Computed values

Li₂HfI₆ [R3̄, No. 148], (0001) face / r2SCAN+D4 / valence band maximum below the vacuum level 6.58 eV
MgAl2O4 spinel [Fd-3m], (100) surface / r2SCAN+rVV10 (remark: may be polar) / γ_surf 2.65 J/m2 [experiment: MgAl2O4 (spinel, Fd-3m): mean surface energy 1.8 J/m² (surface enthalpy, derived indirectly, oxide melt solution calorimetry)]
HgCd₃Te₄ [P4̄3m, No. 215] / r2SCANh / computed Eg^dir 1.17 eV / calculated density 6.20 g/cm³ / energy above the lowest-energy combination of other phases 4 meV atom⁻¹ [experiment: Cd0.75Hg0.25Te (alloy, F-43m): optical gap 1.03 eV (film, electrodeposited, annealed at 300 C, optical absorption)]
Ni₈ScB₁₅O₃₂ [P1, No. 1] / r2SCAN+U / volume per atom 7.9 Å3/atom
TaMo [Cmmm, No. 65] / DFT-r2SCAN / shear modulus μ 78 GPa / Young's modulus 211 GPa
Sm3Ni3Sb4 [I-43d] / DFT-r2SCAN / compression modulus 84 GPa
Nb₃Al₂C [P4₁32, No. 213] / DFT-r2SCAN / crystal elongation from the Wulff construction 1 / particle flatness (Wulff model) 1 / average surface energy γ_avg of the Wulff particle 2.459 J/m2 / 5 nm particle formation energy -0.276 eV per atom / sphericity of the equilibrium crystal shape 0.98
Sc₅Zr₄N₁₀ [C2/m, No. 12], (010) face / the study of adsorption in HSE06 (starting from r2SCAN's structures) / CO adsorption energy (HSE06) -1.303 eV
Pb₈Ge₇RuF₄₈ [P1̄, No. 2] / PBE0 / volume per atom 16.1 Å3/atom
Bi(N3)3 [R-3], (0001) surface / r2SCAN+rVV10 / depth of the valence band maximum below the vacuum level in semilocal DFT 7.33 eV / depth of the conduction band minimum below the vacuum level in semilocal DFT 4.47 eV
Sc₅TaN₆ [C2/m, No. 12], fluorine in an interstitial position (Fᵢ) / DFT-PBEsol / binding energy of a single interstitial F atom 0.26 eV / volume change on inserting one F atom 12.3 Å^3 / total magnetic moment of the cell with one extra F atom relative to the pristine cell 0.00 Bohr magnetons
zircon-type lutetium vanadate [I4₁/amd, No. 141] / DFT-r2SCAN / calculated density 6.30 g/cm³ / energy above the lowest-energy combination of other phases -196 meV atom⁻¹ / cohesive energy of the solid 6.64 eV per atom [experiment: density 6.266 g/cm³ (zircon-type, single crystal, 296 K, X-ray density, single-crystal X-ray diffraction)]
La₇InAl₇ZrO₂₄ [Cm, No. 8] / r2SCANh / volume per atom 11.2 Å3/atom
Ni₈GeSi₇ [P1̄, No. 2] / DFT-r2SCAN / volume per atom 12.1 Å3/atom
BaSiN₂ [Cmce, No. 64] / DFT-r2SCAN / electronic dielectric constant 4.90 / lowest optical phonon frequency at Γ 78 cm^-1 / wavenumber of the highest vibrational mode at the Brillouin zone center with TO–LO splitting 1077 cm^-1
cubic boron monoarsenide [F4̄3m, No. 216] / r2SCAN+rVV10 / compression modulus 143 GPa [experiment: bulk modulus 148 GPa (zinc blende)]
Y₃Pd [Pnma, No. 62] / DFT-r2SCAN / volume per atom 28.3 Å3/atom
Bi2AsSe2 [C2/m] / r2SCAN+rVV10 / average surface energy γ_avg of the Wulff particle 0.47 J/m2 / fraction of the Wulff shape covered by the predominant {hkl} family 39 % / particle flatness (Wulff model) 1.69 / crystal elongation from the Wulff construction 1.02 / sphericity of the equilibrium crystal shape 0.87 / 5 nm particle formation energy -0.176 eV per atom
TaCo3 [R-3m] / DFT-r2SCAN / max. atomic moment 0.99 Bohr magnetons / magnetic polarization J 0.46 T / absolute DOS spin polarization at EF 91 % / energy change from FM to the most stable non-FM ordering 14 meV per magnetic atom
MgZnSi₂Sb₄ [I4̄, No. 82], neutral silicon vacancy (V_Si) / DFT-r2SCAN / change in total cell magnetization due to one vacancy 0.00 Bohr magnetons
Co₃Ir₇ [C2/m, No. 12], Cr in dilute solid solution / DFT-r2SCAN / dissolution energy of chromium -0.87 eV / ΔH_sol(Cr) at saturation 0.25 eV / Cr impurity relaxation volume Ω_rel 0.9 Å^3
CdGa₂SnAs₄ [I4̄2m, No. 121] / PBEsol-1/2 / PBEsol-1/2 band gap indirectness (E_dir − Eg) 0.00 eV
TiIrGe [Pnma, No. 62] / DFT-r2SCAN / E_f -0.78 eV per atom
G-phase V₆Ni₁₆Si₇, (110) face / DFT-r2SCAN / γ_surf 2.24 J/m2